| formula | space group | system | theory | V/N [Å³/atom] | experimental value |
|---|---|---|---|---|---|
| Sn2SbAuSe5 | P3m1, trigonal | - | DFT-PBE | 26 | - |
| ZrSiN2 | Pmmn, orthorhombic | - | DFT-PBE | 10 | - |
| alpha-Si3N4 | - | [0001] axis strained uniaxially by -1.5% | DFT-PBEsol | 10 | unstrained Si3N4 (P31c): volume 10.49 Å³/atom (diffraction) |
| ZrCo6Ge4Si2 | P-6m2, hexagonal | - | PET-OMat-S (machine-learned potential) | 13 | - |
| PbTiO3 | Amm2, orthorhombic | biaxial ε∥ = -3%, (100) plane | MACE-MPA-0 (machine-learned potential) | 13 | unstrained PbTiO3 (P4mm): volume 12.62 Å³/atom (298 K, diffraction) |
| In2BAlN4 | I-4, tetragonal | biaxial ε∥ = -1%, (001) plane | PBE+D4 | 11 | - |
| La3ReO8 | Cmcm, orthorhombic | - | DFT-PBEsol | 14 | La3ReO8 (P21/m): volume 13.90 Å³/atom (diffraction) |
| GeSiN2O | Cc, monoclinic | biaxial ε∥ = -1.5%, (010) plane | DFT-PBEsol | 13 | - |
| HgClI | P-4m2, tetragonal | - | PBE+D3(BJ) | 34 | - |
| InSc3O6 | Cm, monoclinic | - | SevenNet-0 (machine-learned potential) | 13 | - |
| TaSnPtS6 | P3m1, trigonal | at 1 GPa | rev-vdW-DF2 | 20 | - |
| Na3Tl2CoO4 | Pmn21 | - | PBE+U | 20 | - |
| Ga3AlSb2As2 | Cm, monoclinic | - | DFT-PBE | 27 | - |
| Ni4MnCu3 | I4/mmm, tetragonal | biaxial ε∥ = +0.5%, (001) plane | DFT-PBE | 12 | - |
| Ti3VO8 | P-4m2, tetragonal | [001] axis strained uniaxially by +3% | MACE-MPA-0 (machine-learned potential) | 12 | - |
| GeSiO4 | C2, monoclinic | [001] axis strained uniaxially by -4.5% | PBE+D3 | 14 | - |